[r2SCANh] orthorhombic Ca23PdSn4O32 (#65): magnetic moment = 0.00 μB per atom
[DFT-r2SCAN] LiSr2Mg2AlN4 (P21/m): electronic permittivity by r2SCAN = 5.14
[r2SCAN+rVV10] tetragonal Bi4Cu4O4S5 (#139): volume = 16.8 Å³ per atom
[DFT-r2SCAN] Na7Li (Fm-3m): volume = 35.4 Å³ per atom
[r2SCAN+rVV10] (2 1 1)-oriented tetragonal Mg2RhCuSb2 surface (#122): surface energy = 1.26 J/m²
[r2SCAN+rVV10] SrPb4Bi5Cu5O10Se5 (P4/n): formation energy = -1.03 eV per atom
[DFT-r2SCAN] Cu2ZnMo2O8 (R3): formation energy = -1.61 eV per atom
[r2SCAN+rVV10] trigonal Nb4Mo10P7S14 (#150): density = 5.44 g/cm³, energy above competing phases = 36 meV/atom, cohesive energy = 5.38 eV/atom, states at Fermi level = 0.24 per eV per atom
[r2SCAN+rVV10] monoclinic Mg2HgSe3 (#9): magnetic moment = 0.00 μB per atom
[DFT-r2SCAN] rhombohedral CaYHf8C3N7 (#160): magnetic moment = 0.00 μB per atom
[r2SCAN+D4] rhombohedral BSe (#166): computed band gap = 2.12 eV
[DFT-r2SCAN] monoclinic BeZnP4 (#14): formation energy = -0.34 eV per atom
[DFT-r2SCAN] tetragonal Zn9Al4Sb4Se9 (#82): magnetic moment = 0.00 μB per atom
[DFT-r2SCAN] cubic Mg6GeSe8 (#225): volume = 21.6 Å³ per atom
[r2SCAN+rVV10, against HSE06's band edges] orthorhombic Cs4NbAlAs4 (#23), H_i: defect's donor level, below the conduction-band bottom = 0.59 eV, defect's acceptor level, above the valence-band top = 0.63 eV, defect's deepest level, from the nearer band edge = 0.50 eV, formation energy of interstitial H⁺ at the valence-band top = 0.97 eV
[r2SCAN+rVV10] (02-21)-oriented rhombohedral HgCdSeS surface (#160): surface energy = 0.50 J/m²
[DFT-r2SCAN] Cu2FeSiS4 (Pmn21): largest atomic moment = 3.22 μB, magnetisation = 0.00 T, lead of parallel spins over the best other order = -7 meV per magnetic atom; vs measured: ordered moment = 2.9 μB (for Fe, 2 K, neutron powder diffraction)
[DFT-PBEsol] monoclinic Ca2MgMoO6 (#14): volume = 11.4 Å³ per atom
[PBEsol against the same mixture relaxed again] Fe4BP2 (I4/mcm), compare: mixture: energy in PBEsol above the mixture of its competing phases = 127 meV per atom
[the study of doping limits (r2SCAN+rVV10, against HSE06's band edges)] monoclinic Ga4SnSe7 (#7): n-type doping limit below the conduction-band bottom = 0.57 eV, p-type doping limit above the valence-band top = 0.49 eV, higher doping limit = 0.57 eV
[r2SCAN+rVV10] orthorhombic CuNi2Te2 (#25): formation energy = -0.08 eV per atom
[DFT-r2SCAN] orthorhombic LaLuTeO6 (#19): formation energy = -2.75 eV per atom
[r2SCAN+rVV10] tetragonal CsCdAs (#129): bulk modulus = 26 GPa
[DFT-r2SCAN] monoclinic MgCdBe2S4 (#4): magnetic moment = 0.00 μB per atom
[DFT-r2SCAN] (1 0 0)-oriented tetragonal Hf2VSi2 surface (#127): surface energy = 2.26 J/m²
[DFT-r2SCAN] trigonal HgSb2O6 (#162): binding energy of a hydrogen-like donor = 23.2 meV, orbital radius of a hydrogen-like donor = 25.1 Å, static permittivity that screens a point charge = 12.4
[r2SCAN+rVV10] As2S3 (P21/c), (010) surface: semilocal electron affinity = 3.90 eV, semilocal ionisation energy = 5.80 eV
[HSE06+D3] trigonal W(N3)6 (#147): magnetic moment = 0.00 μB per atom
[r2SCAN+rVV10] (0 1 1)-oriented monoclinic CsAgZrS3 surface (#11): surface energy = 0.53 J/m²
[r2SCAN+rVV10] rhombohedral Hf6C5Sb2 (#166): magnetic moment = 0.00 μB per atom
[DFT-PBEsol] CaY4AgSiBi (Fmmm): computed band gap = 0.00 eV
[DFT-r2SCAN] triclinic RhPt5Ge2 (#2): density = 16.85 g/cm³, energy above competing phases = 23 meV/atom, cohesive energy = 5.53 eV/atom, states at Fermi level = 0.68 per eV per atom